First-principles data

| Formula | Space group | System | lab value | Method | Calculated VBM–CBM gap [eV] |
|---|---|---|---|---|---|
| 1T-PdSe2 | P-3m1 | +2% uniaxial strain along [1-100], other dimensions held | unstrained PdSe2 (layered pentagonal, Pbca): band gap = 0.5 eV (optical transmission and reflection) | HSE | 0.00 |